Calculations on LiGaS2 in I-42d, no. 122 with LDA yield an average volume per atom of 19.3 Å³/atom. Experimentally, LiGaS2 (Pna21) has a volume of 19.90 Å³/atom (diffraction). With HSE06, we obtain for YLaInSn in F-43m an average volume per atom of 28.8 Å³/atom. Calculations on MoTaAlC in P63mc, no. 186 with LDA yield an average volume per atom of 13.4 Å³/atom. With PET-OMAD-S (machine-learned potential), we obtain for RbCsMgBrCl3 in I4mm, no. 107 (+2% (001) biaxial strain) an average volume per atom of 31.3 Å³/atom. With PBEsol, we obtain for Ca2Zn2OSe2F2 in I4/mmm, no. 139 an average volume per atom of 15.7 Å³/atom. Calculations on CrWCl2F4 in C2/m, no. 12 with PBEsol yield an average volume per atom of 18.5 Å³/atom. Calculations on MgLiCuSnS4 in I-4 (+3% biaxial strain in the (001) plane) with HSE06 yield an average volume per atom of 21.8 Å³/atom. Calculations on Si3MoRu2 in P4/mmm, no. 123 with SevenNet-0 (machine-learned potential) yield an average volume per atom of 13.0 Å³/atom. Calculations on Al3PSb2 in P3m1, no. 156 with r²SCAN yield an average volume per atom of 26.3 Å³/atom. Calculations on HfNbAsP in P63mc, no. 186 with MS2 yield an average volume per atom of 17.6 Å³/atom. Calculations on SrIn2Se4 in I422 with BEEF-vdW yield an average volume per atom of 31.1 Å³/atom. Calculations on SrRhAs in P63/mmc, no. 194 with HSE06 yield an average volume per atom of 23.1 Å³/atom. Calculations on Ba2AuSi in R3m, no. 160 with HSE06 yield an average volume per atom of 40.1 Å³/atom. Calculations on AgGaP2Se5S in P1, no. 1 with SevenNet-0+D3(BJ) (machine-learned potential) yield an average volume per atom of 22.3 Å³/atom. With PET-OMAD-S (machine-learned potential), we obtain for Ti2Nb2VN5 in P3m1, no. 156 an average volume per atom of 9.8 Å³/atom. Calculations on Rh2O3(II)-type In2O3 (+3% (010) biaxial strain) with HSE06 yield an average volume per atom of 12.7 Å³/atom. As measured, unstrained In2O3 (R-3c) has a volume of 12.61 Å³/atom (diffraction). With HSE06, we obtain for LaAu2ZnCd in F222, no. 22 an average volume per atom of 22.5 Å³/atom. Calculations on Zr3ScAg4 in I4mm with r²SCAN yield an average volume per atom of 20.0 Å³/atom. With r²SCAN, we obtain for Cu2AlGaSe4 in I-4 an average volume per atom of 21.7 Å³/atom. Calculations on Ti2Al5 in C2/m, no. 12 with HISS yield an average volume per atom of 15.8 Å³/atom. With PBEsol, we obtain for Y3SbTe2 in P-3m1, no. 164 an average volume per atom of 28.3 Å³/atom. With LDA, we obtain for HfRuAl2 in I-4m2, no. 119 an average volume per atom of 15.1 Å³/atom. Calculations on FeSb2 in I4/mcm, no. 140 with LDA yield an average volume per atom of 19.2 Å³/atom. In the lab, FeSb2 (Pnnm) shows a volume of 20.32 Å³/atom (diffraction). Calculations on Ga3B2As4Sb in Imm2 with PBEsol yield an average volume per atom of 19.6 Å³/atom. With r2SCAN+D3(BJ), we obtain for Al2HfN in Immm an average volume per atom of 14.0 Å³/atom. With LDA, we obtain for AuCu4In in F-43m an average volume per atom of 13.4 Å³/atom. With PBEsol, we obtain for TaCu3 in P4/mmm, no. 123 an average volume per atom of 13.0 Å³/atom. With MACE-MPA-0 (machine-learned potential), we obtain for Na2Ag3Br5 in C2/m, no. 12 an average volume per atom of 26.1 Å³/atom. Calculations on Hg4SSe2Te in P4/mmm, no. 123 with BLYP yield an average volume per atom of 27.1 Å³/atom. With r²SCAN, we obtain for antifluorite Li2Te in Fm-3m (-1.5% biaxial strain in the (001) plane) an average volume per atom of 22.5 Å³/atom. In experiments on unstrained Li2Te (Fm-3m), the volume is 22.93 Å³/atom (diffraction). With PBEsol, we obtain for V3W2 in R-3m, no. 166 an average volume per atom of 14.0 Å³/atom. Calculations on SrInZn2Ga in Imm2 with PBEsol yield an average volume per atom of 21.3 Å³/atom.